First-principles data

G0W0 from r2SCAN gives TaNaO₂ (P6̄m2) (start: r²SCAN) a lowest direct QP gap from one-shot GW starting from r2SCAN of 2.26 eV and a direct QP gap minus fundamental QP gap (G_0W_0 from r2SCAN) of 0.05 eV. G0W0 from r2SCAN predicts that Y₂Ca₂NaAsS₄ (C2/m) (start: r²SCAN) has a lowest direct QP gap from one-shot GW starting from r2SCAN of 1.93 eV and a direct QP gap minus fundamental QP gap (G_0W_0 from r2SCAN) of 0.23 eV. G0W0 from r2SCAN predicts that Si₃H₄ (P2₁/m) has a lowest direct QP gap from one-shot GW starting from r2SCAN of 3.97 eV and a direct QP gap minus fundamental QP gap (G_0W_0 from r2SCAN) of 0.00 eV. G0W0 from r2SCAN gives InLiTe₂ (Pna2₁) a lowest direct QP gap from one-shot GW starting from r2SCAN of 2.78 eV and a direct QP gap minus fundamental QP gap (G_0W_0 from r2SCAN) of 0.00 eV. In the lab, InLiTe2 (chalcopyrite, I-42d) shows a band gap of 1.46 eV. G0W0 from r2SCAN predicts that SnZnNa₂Se₄ (I4̄2m) (start: r²SCAN) has a lowest direct QP gap from one-shot GW starting from r2SCAN of 3.09 eV and a direct QP gap minus fundamental QP gap (G_0W_0 from r2SCAN) of 0.23 eV. G0W0 from r2SCAN predicts that 12H-SiAlON (Al₅SiO₂N₅) (P6₃mc) has a lowest direct QP gap from one-shot GW starting from r2SCAN of 4.50 eV and a direct QP gap minus fundamental QP gap (G_0W_0 from r2SCAN) of 0.16 eV. G0W0 from r2SCAN predicts that YTiTaO6 (P3) (start: r²SCAN) has a lowest direct QP gap from one-shot GW starting from r2SCAN of 5.63 eV and a direct QP gap minus fundamental QP gap (G_0W_0 from r2SCAN) of 0.04 eV. G0W0 from r2SCAN gives AlReSi (P4/nmm) (start: r²SCAN) a lowest direct QP gap from one-shot GW starting from r2SCAN of 1.46 eV and a direct QP gap minus fundamental QP gap (G_0W_0 from r2SCAN) of 0.72 eV. G0W0 from r2SCAN gives spinel Al₂MgS₄ (start: r²SCAN) a lowest direct QP gap from one-shot GW starting from r2SCAN of 4.30 eV and a direct QP gap minus fundamental QP gap (G_0W_0 from r2SCAN) of 0.06 eV. Measurements on Al2MgS4 (Pnma) find a band gap of 4.14 eV (single crystal, 300 K, optical energy gap). G0W0 from r2SCAN gives Be₂LiCsI₃Br₃ (P1) a lowest direct QP gap from one-shot GW starting from r2SCAN of 6.56 eV and a direct QP gap minus fundamental QP gap (G_0W_0 from r2SCAN) of 0.00 eV. G0W0 from r2SCAN predicts that CdMg₂As₂ (Fdd2) (start: r²SCAN) has a lowest direct QP gap from one-shot GW starting from r2SCAN of 1.47 eV and a direct QP gap minus fundamental QP gap (G_0W_0 from r2SCAN) of 0.00 eV. G0W0 from r2SCAN predicts that Be₂LiCsI₄Br₂ (P1) has a lowest direct QP gap from one-shot GW starting from r2SCAN of 6.42 eV and a direct QP gap minus fundamental QP gap (G_0W_0 from r2SCAN) of 0.03 eV. G0W0 from r2SCAN predicts that Ga₂CdSiN₄ (R3̄) (start: r²SCAN) has a lowest direct QP gap from one-shot GW starting from r2SCAN of 3.38 eV and a direct QP gap minus fundamental QP gap (G_0W_0 from r2SCAN) of 0.02 eV. G0W0 from r2SCAN gives W₄Al₃CoY₄O₂₄ (P1) (start: r²SCAN) a lowest direct QP gap from one-shot GW starting from r2SCAN of 2.88 eV and a direct QP gap minus fundamental QP gap (G_0W_0 from r2SCAN) of 0.11 eV.